Computed values

Crystal; Space group; System; Method; Remark; Mean atomic volume [A^3/atom]; experimental value
LaCoAs; I4_1md; -; r2SCAN; doubtful: a missing or small moment may come from starting with too little spin, or none; 20.3; -
Au2InAlSSe3; P1; -; r2SCAN; -; 25.6; -
AgCuAlInTe4; I-4; -; MACE-MPA-0 (machine-learned potential); -; 31.4; -
CrPt4Zn; P4/mmm; -; HSE06; "not the ground state; doubtful"; 14.7; -
CoPtCu5; R3m; -; PBEsol; -; 12.0; -
YAg3Al2; Cmmm; -; BEEF-vdW; -; 19.7; -
PbGeBr4; C2/m; -; r2SCAN+rVV10+SOC; -; 32.1; -
Hf4ScGaN2; P-6m2; -; PET-OMat-S (machine-learned potential); -; 16.7; -
BaLi2SiS3Se; P1; -; r2SCAN; -; 22.7; -
Au2In2Sb; P-3m1; (0001) biaxial strain, ε = +1%; vdW-DF3-opt1; -; 24.0; -
GdGa2; P6/mmm; under uniaxial strain of +2% in the [1-100] direction; r2SCAN; -; 21.5; unstrained GdGa2 (P6/mmm): volume 21.30 Å³/atom (diffraction)
TaRuCoGa; F-43m; (111) biaxial strain, ε = +1%; LDA; -; 13.5; -
Ga5N4Sb; R3m; (0001) biaxial strain, ε = -0.5%; r2SCAN+rVV10; -; 14.3; -
ordered WSi1.5Ge0.5; Amm2; under uniaxial strain of -2.4% in the [100] direction; PET-OMAD-S (machine-learned potential); -; 13.5; -
Ag2Se3; R-3m; -; LDA; -; 19.7; -
LaTaO4; Pbca; +1.2% biaxial strain in the (001) plane; PET-OMAD-S (machine-learned potential); doubtful; 14.2; unstrained LaTaO4 (Pbca): volume 13.66 Å³/atom (diffraction)
Au2Pb5; R-3m; at 1.5 GPa; PBEsol; -; 27.7; -
Rb3KZn2Pb2; Pm; -0.75% biaxial strain in the (001) plane; r2SCAN; -; 39.3; -
VSn; P6/mmm; (10-10) biaxial strain, ε = -2%; SevenNet-l3i5 (machine-learned potential); -; 19.5; -
KAuPSe3; C2/m; under uniaxial strain of -1.2% in the [100] direction; MACE-MPA-0 (machine-learned potential); -; 28.1; -
Mn2GaS4; Fd-3m; -; HSE06; not the ground state; 19.3; -
LuScNb2Si2; P4mm; -; PET-OMAD-S (machine-learned potential); -; 18.7; -
Hf2ZrSiO8; Pm; -; MACE-MPA-0 (machine-learned potential); -; 19.0; -
LiOsAs2O6; R3; -; PBEsol; -; 13.1; -
Cs2CaMn2Te4; C2/m; (010) biaxial strain, ε = +1.6%; PBEsol; -; 35.4; -
Hf4CoNi3Ge4; I-42m; -; r2SCAN; -; 15.2; -
Sr2CoCuP2; P-6m2; -; r2SCAN; -; 20.1; -
AuIn; P21/m; -; PBEsol; doubtful: it relaxed to a cell whose proportions differ from the given one's by over 8%; 20.7; -
PtVMoSe6; Cm; -; rev-vdW-DF2; -; 20.2; -
Zr2MnZn; P4/mmm; P = 7.5 GPa; r2SCAN; -; 16.3; -
B2 quicklime; -; P = 6 GPa; SCAN+rVV10; -; 11.7; CaO (Fm-3m) at ambient pressure: volume 13.95 Å³/atom (298 K, diffraction)
NiInSn; F-43m; -; LAK; -; 20.8; -